diamond-cubic Ge [Fd-3m]
functional: GFN1-xTB (tight binding)
average volume per atom: 24.4 Å³ per atom
observed: volume = 22.64 Å³/atom (298 K, diffraction)

MgZnO2 [P3m1], P3m1 order with 50% unlike pairs
functional: SevenNet-l3i5 (machine-learned potential)
average volume per atom: 12.3 Å³ per atom

eta-AuSn4 [Ccce], -3.6% biaxial strain in the (100) plane
functional: r2SCAN
average volume per atom: 24.3 Å³ per atom
observed: unstrained AuSn4 (Aea2): volume = 24.84 Å³/atom (diffraction)

Ga2ScAlO6 [P1]
functional: r2SCAN
average volume per atom: 10.8 Å³ per atom

zinc-blende InP [F-43m], -1.5% biaxial strain in the (001) plane
functional: PBEsol
average volume per atom: 24.9 Å³ per atom
observed: unstrained InP (F-43m): volume = 25.41 Å³/atom (diffraction)

Cd3CSe [Pmmm]
functional: PBE
average volume per atom: 22.0 Å³ per atom

Pd3Ni5 [Pm], -1.2% biaxial strain in the (001) plane
functional: MEAM (force field)
average volume per atom: 12.5 Å³ per atom

Rb2Zn3GeAs4 [C222], +1% biaxial strain in the (001) plane
functional: PET-MAD-S 1.6 (machine-learned potential)
average volume per atom: 25.1 Å³ per atom

ordered Hf0.75Zr0.25Se1.25Te0.75 [Pm], -4.5% biaxial strain in the (001) plane
functional: r2SCAN+rVV10
average volume per atom: 25.7 Å³ per atom

zirconium diselenide [P-3m1]
functional: vdW-DF-cx
average volume per atom: 24.6 Å³ per atom

aluminum phosphate tridymite [P63mc], +2.4% biaxial strain in the (0001) plane
functional: PBE+D4
average volume per atom: 18.4 Å³ per atom
observed: unstrained AlPO4 (P3221): volume = 12.88 Å³/atom (298 K, diffraction)

PtRu5 [P-3m1]
functional: MACE-MPA-0 (machine-learned potential)
average volume per atom: 14.3 Å³ per atom